First-principles data

| Formula | Symmetry | System | Theory | Remark | Net moment [μB/atom] | measured |
|---|---|---|---|---|---|---|
| ReRh5Ni2 | I4/mmm | - | GGA-PBEsol | - | 0.1 | - |
| Ti2Co3Al | P4/mmm | - | HSE06 | doubtful | 0.4 | - |
| Y2TiMoCSi2 | P1 | - | r²SCAN | - | 0.1 | - |
| Cu2MnSiS3Se | Cm | at 7.5 GPa | optPBE-vdW | - | 0.6 | - |
| NaCrSe2 | R-3m | - | WC | - | 0.8 | saturation moment per atom = 0.75 μB (single crystal, in a saturating field, 2 K, SQUID magnetometry) |
| Ir3Co | I4/mmm | uniaxially strained by -1% along [001] | LDA | - | 0.0 | - |
| CuAl2GeO6 | P-3m1 | - | LDA | - | 0.0 | - |
| Ru2CoAl | P4/mmm | - | PBEsol+SOC | - | 0.5 | - |
| Fe4CoAl2 | R-3m | at 6 GPa | v2-sregTM | - | 1.1 | - |
| BaCrF6 | Fm-3m | - | r²SCAN+SOC | - | 0.2 | - |
| Eu2SnSeTe2 | Immm | - | GGA-PBEsol | - | 2.3 | - |
| Ru2MoAl7Co | Cm | - | vdW-DF-C09 | - | 0.1 | - |
| MnBr2 | P4/nbm | - | HSE06 | - | 0.0 | - |
| Cd4Mn6TeS3Se6 | Pm | FM state | r²SCAN | - | 1.5 | - |
| Ru6Zn5Sn | Cmmm | - | GGA-PBEsol | - | 0.2 | - |
| H4NiO2Br2 | C2/m | - | HLE16 | - | 0.2 | - |
| hexagonal FeGe | - | - | HSE06 | - | 1.4 | FeGe (cubic B20, P213): saturation moment per atom = 0.5 μB |
| PuNTe | P4/nmm | +2% (001) biaxial strain | GGA-PBEsol | - | 1.2 | - |
| MnFe4Al3 | P4/mmm | uniaxially strained by -1% along [001] | r²SCAN | doubtful: it relaxed to a cell whose proportions differ from the given one's by over 8% | 1.5 | - |
| Pd2MnGa | Fm-3m | - | WC | - | 1.0 | - |
| IrNi5 | P-62m | -0.75% (0001) biaxial strain | LDA | - | 0.5 | - |
| Cr3Al4In4 | Cm | - | BEEF-vdW | not the ground state | 0.7 | - |
| NbVF6 | I4/mmm | biaxially strained by +2% in the (110) plane, cell otherwise fixed | HSE06 | - | 0.0 | - |
| PtNi6Au | P4/mmm | -2.25% (001) biaxial strain | MS1 | - | 0.6 | - |